Compound, Space group, Case, Method, Remark, Result, experimental value
Zr6NiZn, Pm-3, -, DFT-PBEsol, -, energy of formation -0.11 eV/atom, -
Sc2SeTe2, -, nanosheet, DFT-PBEsol, -, lowest optical phonon at the zone centre (negative if imaginary) 50.48 cm⁻¹, -
rhombohedral ZnCoTe2, R3m, under uniaxial strain of -1.5% in the [1-100] direction, MACE-MPA-0 (machine-learned potential), -, "energy relative to the unstrained cell 0.783 meV/atom; uniaxial stress, positive in tension -0.627 GPa", -
trigonal Bi2Y2AsCl, P3m1, -, PBE+D3(BJ), -, lattice constant a 3.894 Å; lattice constant c 26.38 Å; density 6.771 g/cm³; mean distance to the nearest neighbour 2.963 Å, -
tetragonal CrTaC2, P4/mmm, -, optB86b-vdW, -, energy of formation -0.23 eV/atom, -
hexagonal HfN (hafnium nitride), P63/mmc, under uniaxial strain of +2.4% in the [0001] direction, LAK, -, computed band gap 0.00 eV, "unstrained HfN (Fm-3m): band gap 0 eV (a metal, no gap)"
monoclinic SnSi3O8, C2/m, "+4.5% shear, axes [100] and [010]", DFT (LDA), -, mean electron mass 0.35 m_e, -
argutite (germanium dioxide), -, under uniaxial strain of +2% in the [001] direction, PET-OMat-S+D3(BJ) (machine-learned potential), without LO-TO splitting, top optical phonon 794 cm-1, "unstrained GeO2 (rutile, P42/mnm): highest zone-centre phonon 870 cm⁻¹ (single crystal, nonpolarized backscattering Raman)"
rhombohedral ZnCdTe2, R3m, -, Stillinger-Weber (force field), -, volume 31.0 Å³/atom, -
wurtzite InSb, P63mc, +2.4% uniaxial strain along [11-20], DFT-PBE, without LO-TO splitting, top optical phonon 165 cm-1, unstrained InSb (F-43m): highest zone-centre phonon 184.8 cm⁻¹
wurtzite ZnS, P63mc, -, DFT-PBEsol, -, elastic constant C33 149.2 GPa; elastic constant C44 28.21 GPa, "C33 140 GPa (single crystal, ultrasonic), C44 28.6 GPa"
orthorhombic SnO (tin monoxide), Cmc21, under an applied pressure of 2 GPa, DFT (LDA), -, mean electron mass 0.23 m_e, -
Nb2PtNiSi2, P21/m, -, DFT-PBEsol, -, volume 14.1 Å³/atom, -
rhombohedral Ga3AlO6, R3, +3% equibiaxial strain in (0001), DFT-PBEsol, -, hole mass (harmonic mean over directions) 1.591 m_e, -
In4Ga2P3As3, Cm, -, DFT (r2SCAN), -, shortest distance from Ga to its first shell of neighbours 2.376 Å; longest distance from Ga to its first shell of neighbours 2.482 Å, -
orthorhombic tridymite (silica), C2221, under uniaxial strain of +3% in the [010] direction, PBE+D4, doubtful, hole mass (harmonic mean over directions) 2.993 m_e, -
triclinic Re2MoSe4, P1, -, HSE06@PBE, -, computed smallest direct gap 1.835 eV, -
monoclinic Ni3RuTi4Si4, Pm, -, MACE-MPA-0 (machine-learned potential), -, volume 13.6 Å³/atom, -
cubic Ru2NbTi, Fm-3m, -, DFT-PBEsol, doubtful, density of states within about 0.2 eV of the Fermi level 0.837 states/eV per atom, -
Al2AsSbO8, P222, on the lattice of Al2AsPO8, DFT (r2SCAN), -, computed band gap 3.37 eV, -
tetragonal Ni8CoGdSi2, I41/amd, -, PBE+U, -, lattice constant a 9.770 Å; lattice constant c 6.163 Å, -
orthorhombic CdIn2S4 (cadmium indium sulfide), Fmm2, -, DFT (r2SCAN), -, volume 25.9 Å³/atom, CdIn2S4 (Fd-3m): volume 22.48 Å³/atom (diffraction)
tetragonal NiLiOF, P4/nmm, -, DFT (r2SCAN), -, net moment 0.00 μB/atom, -
MgZnF4, Cmmm, -0.8% uniaxial strain along [010], HSE06@PBE, -, computed smallest direct gap 7.809 eV, -